C6H9BrINO (P21/c): calculated and measured properties

Volume
- calculated, r2SCAN+rVV10: 11.91 Å³/atom
- expt.: 12.40 Å³/atom (200 K, diffraction)